First-principles data

crystal, symmetry, system, method, remark, result, experimental value
Al3Ga3Sb5P, "Cm, No. 8", -, PET-OMAD-S (machine-learned potential), -, longitudinal sound velocity vl (polycrystalline) 4.385 km s⁻¹; transverse acoustic velocity vT in polycrystalline form 2.455 km s⁻¹; Debye temperature (elastic) 270.5 K, -
intermetallic Y3Au4, "R-3, No. 148", "N_i^{0} center, calculated in a cell of 28 atoms", r2SCAN, -, largest displacement magnitude among host-lattice atoms 0.303 Å, -
AlInAsP, "Pmm2, No. 25", "V_As^{0} center, calculated in a cell of 32 atoms", r2SCAN, -, highest spin moment of any atom 0.061 μB, -
vacancy-ordered double perovskite rubidium hexachlorotellurate(IV), -, "Cl_i^{0} center, calculated in a cell of 36 atoms", PBEsol0, -, computed gap between the highest occupied and lowest unoccupied levels 2.637 eV; net μ_spin per cell 1 μB; highest spin moment of any atom 0.395 μB, -
ReWS3Se, P3m1, -, PBE, "doubtful: the average over energy may be far from the value at the Fermi level itself, and can even change the other way", electronic density of states near the Fermi level (within about 0.4 eV) 0.467 states/eV per atom, -
TiSi (titanium monosilicide), "Cmmm, No. 65", "(010) surface plane, film thickness 12.3 Å", PBE, -, electronic density of states near the Fermi level (within about 0.2 eV) 0.693 states/eV per atom, -
rhombohedral graphite (C), R-3m, "neutral C interstitial, 32-atom cell, from the pure elements", r2SCAN, doubtful: it includes the strain energy of another functional's geometry, defect formation enthalpy ΔHf 6.9 eV, -
intermetallic LaCu2Sn2, "P4/nmm, No. 129", "Sb_Sn center (5-fold site), dopant: Sb, 25%", WC, -, electronic density of states near the Fermi level (within about 0.4 eV) 0.310 states/eV per atom, -
rhombohedral Bi2Te3, R-3m, -, r2SCAN+rVV10, -, average electron effective mass 0.12 m₀, "electron mass 0.58 m_e (tetradymite, density-of-states)"
ZnSiO3 (zinc metasilicate), "C2/m, No. 12", -, WC, doubtful: it includes the strain energy of another functional's geometry, heat of formation -2.2 eV atom⁻¹, ZnSiO3 (phase not stated): formation enthalpy -294.6 kcal/mol (298 K)
Cu2InGaO4, Pmma, "neutral Li interstitial, 32-atom cell", r2SCAN, -, computed widest band gap in the vicinity of the Fermi level 0.562 eV; computed gap between the highest occupied and lowest unoccupied levels 0.000 eV, -
SnO2, P3121, "(10-10) surface, 7.6 Å film", PBE+D3(BJ), -, E_vac − E_VBM 6.9 eV, SnO2 (P42/mnm): ionisation energy 7.9 eV (valence band maximum relative to vacuum)
Bi2S2BrCl, Pmn21, -, PET-MAD-S 1.6+D3(BJ) (machine-learned potential), -, bulk modulus K 24 GPa, -
BaSeS, "Cc, No. 9", "(010) surface plane, film thickness 7.2 Å", PBE+D3, -, E_vac − E_VBM 3.7 eV, -
magnesium zinc oxide (Mg2ZnO3), "P-3m1, No. 164", "(10-10) surface plane, film thickness 5.2 Å", PET-MAD-S 1.6 (machine-learned potential), -, γ_surf 2.5 J m-2, -
CoPtSi2, P21, -, MACE-MPA-0 (machine-learned potential), -, bulk modulus K 207 GPa, -
cubic aluminum monophosphide, -, "(110) surface plane, film thickness 3.9 Å", r2SCAN, -, E_vac − E_VBM 6.3 eV, -
intermetallic Ru3Ga4, "P-1, No. 2", "Al_Ga center (6-fold site), doped at 1 in 20, biaxially strained by -0.5% in the (100) plane", PBEsol, -, lattice constant a 4.047 Å; lattice parameter b 5.072 Å; c 6.191 Å; average distance from the dopant site to its 6 nearest neighbors 2.627 Å; per-atom volume change ΔV/V0 -0.028 %, -
1T-stannic selenide, "P-3m1, No. 164", "Ge_Sn center, on 1 of 9 sublattice sites", SevenNet-l3i5+D3(BJ) (machine-learned potential), -, substitution energy 0.7 eV, -
Pd5PtGe3, Amm2, "(010) surface, 5.8 Å film", PBE, doubtful: it includes the strain energy of another functional's geometry, γ_surf 1.3 J m-2, -
bcc wolfram, -, "(110) surface plane, film thickness 9.0 Å", PBEsol, -, γ_surf 3.6 J m-2, W (Im-3m): mean surface energy 2.9 J/m² (crystal-vapor)
intermetallic RuPt, "P-6m2, No. 187", "(11-20) surface plane, film thickness 6.8 Å", r2SCAN, -, electron work function 5.0 eV, -
PtNiCuAl2, P3m1, -, PBE, doubtful: it includes the strain energy of another functional's geometry, heat of formation -0.5 eV atom⁻¹, -
BiS2 (bismuth disulfide), "C2/m, No. 12", "(001) surface plane, film thickness 13.2 Å", PBE, -, computed band gap 1.2 eV, "BiS2 (monoclinic high-pressure phase, C2/m): band gap 1.1 eV (powder, UV-Vis-NIR spectroscopy)"
indium gallium aluminum nitride (In2GaAlN4), "P3m1, No. 156", "Cd_Al center, on 1 of 4 sublattice sites", HSEsol, doubtful, net μ_spin per cell 0.000 μB; highest spin moment of any atom 0.003 μB, -
CdCl2-type anhydrous magnesium chloride, -, "Se_Cl center, 12.5% Se doping, +2% biaxial strain in the (0001) plane", PBEsol+D3(BJ), -, net μ_spin per cell 0.985 μB; highest spin moment of any atom 0.667 μB, -
YTaO4 (yttrium orthotantalate), "P21/c, No. 14", -, HSE06@PBE, -, computed band gap 4.6 eV, "YTaO4 (phase not stated): optical gap 5.1 eV (undoped, absorption and luminescence spectra)"
Al5N3As2, "I-4m2, No. 119", "(100) surface plane, film thickness 7.1 Å", vdW-DF, -, E_vac − E_VBM 3.9 eV, -
SrCdF4, R-3m, -, HSE06@PBE, -, computed widest band gap in the vicinity of the Fermi level 6.274 eV; computed gap between the highest occupied and lowest unoccupied levels 6.274 eV, -
intermetallic Ta2NbRu3, "P4/mmm, No. 123", "(110) surface plane, film thickness 6.4 Å", PBE, -, electron work function 4.2 eV, -
intermetallic Mg2Ag5, "C2/m, No. 12", "(001) surface plane, film thickness 6.6 Å", MACE-MPA-0 (machine-learned potential), -, γ_surf 0.9 J m-2, -
B3P2Sb, P3m1, "(11-20) surface, 5.1 Å film", PET-OMAD-S (machine-learned potential), -, γ_surf 1.4 J m-2, -